{"compound": "monoclinic LiLaYTaO6", "space_group": "Pc", "method": "PBE0", "bandgap calculated with the PBE0 hybrid functional [eV]": 6.37}
{"compound": "GeAs4Te7", "space_group": "P-3m1", "method": "r2SCAN+rVV10", "density [g cm⁻³]": 6.30, "energy above the lowest-energy combination of other phases [meV/atom]": 21, "cohesive energy (E_coh) [eV per atom]": 2.82}
{"compound": "tetragonal TaNi2", "space_group": "I4/mmm", "method": "r²SCAN", "average volume per atom [Å3/atom]": 12.9, "experiment": "volume 13.23 Å³/atom (diffraction)"}
{"compound": "Ba6Sc2Te3O18", "space_group": "Immm", "system": "ion: Cu, by: interstitial, directions: 1", "method": "r2SCAN (on a learned potential's structures, which DFT didn't relax again where its forces were small, with any size correction from that potential's own relaxations)", "lowest energy barrier for long-range migration of interstitial Cu [eV]": 3.11}
{"compound": "tetragonal CuBe2AlTe4", "space_group": "I-42m", "method": "r2SCAN+rVV10", "density [g cm⁻³]": 5.20, "energy above the lowest-energy combination of other phases [meV/atom]": 17, "cohesive energy (E_coh) [eV per atom]": 3.62}
{"compound": "CuAu-I ordered InGaAs2", "space_group": "P-4m2", "system": "neutral In vacancy", "method": "r2SCAN+rVV10", "remark": "unsure", "vacancy-induced change in total magnetic moment [Bohr magnetons]": 0.00}
{"compound": "tetragonal Cs2Zr9Ru12Al5Sb2", "space_group": "P-4m2", "method": "GGA-PBEsol", "magnetic moment [Bohr magnetons per atom]": 0.00}
{"compound": "BaCuP", "space_group": "P213", "method": "r2SCAN+rVV10", "density [g cm⁻³]": 5.66, "energy above the lowest-energy combination of other phases [meV/atom]": 19, "cohesive energy (E_coh) [eV per atom]": 4.18}
{"compound": "triclinic Mn10AlSi9N20", "space_group": "P1", "method": "r²SCAN", "bulk elastic modulus [GPa]": 192}
{"compound": "orthorhombic ordered Mg0.5Hg0.5Te", "space_group": "Pmc21", "method": "HSE06 with spin-orbit coupling", "computed band gap [eV]": 1.22}
{"compound": "tetragonal Zr6GeSb(2 1 0) slab", "space_group": "P-4", "method": "r²SCAN", "surface formation energy [J m-2]": 1.57}
{"compound": "hexagonal PtIn(10-10) slab", "space_group": "P63/mmc", "system": "sites: 2", "method": "RPA, on RPBE's structures", "RPA adsorption energy of H [eV]": -0.39, "CO adsorption energy (RPA) [eV]": -0.84, "adsorption energy difference (H minus CO) in the random phase approximation [eV]": 0.44}
{"compound": "Sr2EuBiO6", "space_group": "P21/c", "method": "r²SCAN", "average volume per atom [Å3/atom]": 15.2}
{"compound": "B2TeF6", "space_group": "C2", "method": "DD-RSH-CAM with spin-orbit coupling", "offset of the lowest direct gap above the band gap calculated with DD-RSH-CAM [eV]": 0.00}
{"compound": "tetragonal ZnBe3O4", "space_group": "I-42m", "method": "r²SCAN", "computed lowest direct bandgap [eV]": 5.14}
{"compound": "Zr7SnO16", "space_group": "P-1", "system": "(101) surface", "method": "r²SCAN", "surface formation energy [J m-2]": 1.32}
{"compound": "monoclinic Pb2PtHfSn2O12", "space_group": "P2/c", "method": "r2SCAN+rVV10", "formation energy per atom [eV per atom]": -1.71}
{"compound": "monoclinic IrPd14Ge5Te6", "space_group": "Cm", "method": "r²SCAN", "magnetic moment [Bohr magnetons per atom]": 0.00}
{"compound": "Ni(BF4)F", "space_group": "I-4", "method": "r2SCAN+U+rVV10", "bulk elastic modulus [GPa]": 30}
{"compound": "cubic NiGaSn(1 1 0) slab", "space_group": "F-43m", "system": "nonmagnetic calculation", "method": "r²SCAN", "surface formation energy [J m-2]": 1.05}
{"compound": "orthorhombic rhodium dioxide", "space_group": "Pnma", "method": "r2SCAN+rVV10", "energy above the lowest-energy combination of other phases [meV/atom]": 88, "electronic DOS g(EF) [per eV per atom]": 0.16}
{"compound": "tetragonal Sr5Bi3O(1 0 0) slab", "space_group": "I4/mcm", "method": "r2SCAN+rVV10", "ionization energy [eV]": 2.68}
{"compound": "monoclinic Lu5MgSc5SiO18", "space_group": "Cm", "method": "r2SCAN0", "formation energy per atom [eV per atom]": -3.69}
{"compound": "hexagonal Sr3Pd4H12", "space_group": "P-6m2", "method": "r²SCAN", "density [g cm⁻³]": 5.14, "energy above the lowest-energy combination of other phases [meV/atom]": 66, "cohesive energy (E_coh) [eV per atom]": 3.03, "electronic DOS g(EF) [per eV per atom]": 0.12}